We ran LAK on ordered NaIn0.5Ga0.5S2 (Amm2) and found that its formation energy per atom is -1.16 eV per atom.

When orthorhombic CV2 is calculated with MS-B86bl, the calculated band gap E_g is 0.00 eV. In the lab, VC0.5 (alloy, orthorhombic, Pbcn) shows a band gap of 0 eV (a metal, no gap).

When YMn2GeSi (I4mm) is calculated with rMS-RPBEl, the DOS near E_F (about ±0.2 eV) is 0.522 states/eV per atom, the spin polarization around the Fermi energy is -36.87 % and the highest spin moment of any atom is 2.183 μ_B.

We ran PBEsol+DMFT on CrMn2Co (Fm-3m) (+2.4% biaxial strain in the (110) plane, other dimensions held) and found that its largest long-lived d-shell local moment in the paramagnetic state is 2.003 μ_B and its largest equal-time local magnetic moment of any d shell is 2.738 μ_B.

When Ta7Mo (I4/mmm) (+0.5% biaxial strain in the (001) plane) is calculated with PET-OMat-S (machine-learned potential), the total energy per atom referenced to zero strain is 0.486 meV per atom and the average in-plane stress (σ_xx + σ_yy)/2 (tensile > 0) is 0.849 GPa.

We ran r²SCAN+D3(BJ)-ATM on C2N2S2Se (Pnma) (+3.6% biaxial strain in the (001) plane) and found that its volume is 20.1 Å³/atom. As measured, unstrained C2N2S2Se (Pnma) has a volume of 20.37 Å³/atom (diffraction).

We ran revTPSS on Ti3Te4 (C2/m) (at 4.5 GPa) (remark: doubtful: the average over energy may be far from the value at the Fermi level itself, and can even change the other way) and found that its DOS near E_F (about ±0.2 eV) is 0.770 states/eV per atom.

We ran HSE06+D3 on SiCl4 (I-43m) and found that its calculated band gap E_g is 7.23 eV.

We ran HSE on LaHfSbO6 (P312) and found that its calculated band gap E_g is 5.23 eV.

When WPtGe (Pnma) is calculated with GGA-PBEsol, the Debye temperature from elastic constants is 273.3 K.

When Mg4In3Ge (P4/mmm) is calculated with r²SCAN, the volume is 21.6 Å³/atom.

We ran WC on RbNbO3 (R3m) and found that its calculated direct gap E_g,dir is 3.660 eV.

We ran r²SCAN+D3(BJ) on C8H12Cl4N4O2V2 (P-1) (at 1 GPa) and found that its highest spin moment of any atom is 0.732 μ_B.

When CaF2 (Fm-3m) (-0.5% uniaxial strain along [111]) is calculated with DD-r²SCANH, the calculated band gap E_g is 12.71 eV. Experimentally, unstrained CaF2 (Fm-3m) has a band gap of 11.8 eV.

When Sc3IrZn2 (I4/mmm) (I4/mmm order with 56% unlike pairs) is calculated with DFT-LDA, the calculated band gap E_g is 0.00 eV.

We ran HSE on Ru4CuGa5 (P4/mmm) and found that its calculated band gap E_g is 0.00 eV.

When Mn3AsCl2Br (Pm) is calculated with r²SCAN (remark: doubtful: it includes the strain energy of another functional's geometry), the formation energy per atom is -0.92 eV per atom.

We ran GGA-PBEsol on Nb2FeZn (P4/mmm) and found that its formation energy per atom is -0.03 eV per atom.

We ran PBEsol+D3(BJ) on Si2C3 (C2/m) and found that its calculated direct gap E_g,dir is 1.323 eV.

When ordered GeSe0.25Te0.75 (Pm) is calculated with PET-MAD-S 1.6 (machine-learned potential), the volume is 27.0 Å³/atom.

We ran GGA-PBEsol on NaLi2Ba3SbBi2 (Ima2) and found that its formation energy per atom is -0.85 eV per atom.

When MoTlOF2 (P4/mmm) is calculated with MS0 (remark: doubtful), the total magnetic moment per atom is 0.20 μB/atom.

When CaCu3PdZn2 (Fmm2) (+1.6% biaxial strain in the (001) plane, other dimensions held) is calculated with GGA-PBEsol, the total energy per atom referenced to zero strain is 5.304 meV per atom and the average in-plane stress (σ_xx + σ_yy)/2 (tensile > 0) is 3.621 GPa.

We ran DFT-LDA on Fe2CoPt (P-6m2) (remark: doubtful: it includes the strain energy of another functional's geometry) and found that its formation energy per atom is 0.10 eV per atom.

We ran MEAM (force field) on Cr3FeCo4 (I4/mmm) (+3% biaxial strain in the (001) plane) (remark: doubtful: it relaxed to a cell whose proportions differ from the given one's by over 8%) and found that its volume is 11.3 Å³/atom.

We ran r²SCAN on Nb4Ga4BiSb3 (I4mm) and found that its volume is 19.6 Å³/atom.

We ran Stillinger-Weber (force field) on ordered HgS0.25Se0.5Te0.25 (I-42m) and found that its volume is 28.6 Å³/atom.

When KCdCO3H (P-6m2) is calculated with SevenNet-0+D3(BJ) (machine-learned potential), the volume is 13.9 Å³/atom.

When Cu4BeZnGe2Se6Te2 (Pm) (-1.6% biaxial strain in the (001) plane) is calculated with r²SCAN, the unit-cell edge length a is 6.834 angstrom, the b is 7.750 angstrom, the c-axis lattice parameter is 7.015 angstrom, the crystallographic density D_x is 5.710 g/cm^3, the ⟨d_NN⟩ is 2.376 angstrom and the minimum first-shell distance around Cu is 2.372 angstrom.

We ran r²SCAN+rVV10 on Ir8Ni (I4/mmm) (-1.5% uniaxial strain along [100]) and found that its DOS near E_F (about ±0.2 eV) is 1.030 states/eV per atom.

When V2W3O12 (Pbcn) is calculated with CHGNet 0.3.0 (machine-learned potential), the volume is 17.8 Å³/atom.

When Na3CrBr6 (P-31c) (on the lattice of Na3CrCl6) is calculated with r²SCAN (remark: without LO-TO splitting), the maximum zone-center phonon frequency (no LO-TO splitting) is 304 cm^-1.